DFT results

* NbRh3 in Pm-3m: SCAN C33 450 GPa, C44 202 GPa, C66 202 GPa
* cubic Laves phase lanthanum dialuminide in Fd-3m, #227: SCAN C33 146 GPa, C44 40.6 GPa, C66 40.6 GPa
* barium hexaboride in Pm-3m, #221: vdW-DF-cx C33 393 GPa, C44 106 GPa, C66 106 GPa
* Lu in P63/mmc: AM05 C33 101 GPa, C44 33.6 GPa, C66 34.5 GPa [experiment: C33 83.35 GPa (hcp, single crystal, 77.2 K), C44 26.79 GPa (hcp, single crystal, 300 K), C66 29.12 GPa (hcp, single crystal, 77.2 K)]
* α-molybdenum disilicide: PBE C33 494 GPa, C44 194 GPa, C66 189 GPa [experiment: C33 514.5 GPa, C44 207 GPa (C11b, single crystal, 0 K values), C66 193.6 GPa]
* α-Cr2Zr: rev-vdW-DF2 C33 252 GPa, C44 55.3 GPa, C66 55.3 GPa
* sodium magnesium fluoride in Pnma, #62: AM05 C33 117 GPa, C44 38.5 GPa, C66 42.4 GPa
* ferroelectric lithium niobate: revPBE C33 195 GPa, C44 34.6 GPa, C66 56.7 GPa [experiment: C33 245 GPa (single crystal, constant field), C44 60 GPa (single crystal), C66 72.8 GPa (single crystal)]